Simulation summary

Calculations on As1 Li2 Na1 (space group Fm-3m) with DFT (PBEsol) yield a bulk modulus of 38 GPa.
With PET-OMat-S (machine-learned potential), we obtain for As1 Ca1 O6 V1 (space group Cm) a bulk modulus of 37 GPa.
With PET-OMAD-S (machine-learned potential), we obtain for K2 O6 P1 Ta1 (space group Fm-3m) a bulk modulus of 213 GPa.
Calculations on Al3 Mo1 Ti4 (space group Cm) with PET-OMAD-S (machine-learned potential) yield a bulk modulus of 121 GPa.
Calculations on O6 Pb2 Sn1 Ti1 (space group I4mm) with DFT (PBE) yield a bulk modulus of 67 GPa.
With rVV10, we obtain for S2 Se2 Sn1 Ti1 (space group P3m1) a bulk modulus of 37 GPa.
With MACE-MPA-0 (machine-learned potential), we obtain for rhombohedral Sb a bulk modulus of 37 GPa. Experimentally, Sb (R-3m) has a bulk modulus of 38 GPa (adiabatic, ultrasonics).
With MACE-MPA-0 (machine-learned potential), we obtain for C2 Cd1 Co6 Ti1 (space group P4/mmm) a bulk modulus of 206 GPa.
With PET-OMAD-S (machine-learned potential), we obtain for Sn6S5Se (space group P-3m1) a bulk modulus of 60 GPa.
Calculations on AgHF2 (space group R-3m) with PET-MAD-S 1.6 (machine-learned potential) yield a bulk modulus of 46 GPa.
With PET-OMat-S (machine-learned potential), we obtain for Ge1 Mg2 O6 Ti1 (space group R3) a bulk modulus of 161 GPa.
Calculations on CsYAl8 (space group C2/m) with PET-OMAD-S (machine-learned potential) yield a bulk modulus of 54 GPa.
With DFT (LDA), we obtain for wurtzite InP (space group P63mc) a bulk modulus of 72 GPa. Measurements on InP (F-43m) find a bulk modulus of 71 GPa (from measured elastic constants).
Calculations on rock-salt VN (space group Fm-3m) with GFN1-xTB (tight binding) yield a bulk modulus of 163 GPa. Experimentally, VN (Fm-3m) has a bulk modulus of 267.7 GPa (film, from elastic constants measured by line-focus acoustic microscopy).
Calculations on CuPt-ordered InGaSb2 (space group R3m) with DFT (PBEsol) yield a bulk modulus of 46 GPa.
Calculations on Bi2 Pd1 Pt1 Sc2 (space group R3m) with DFT (PBE) yield a bulk modulus of 92 GPa.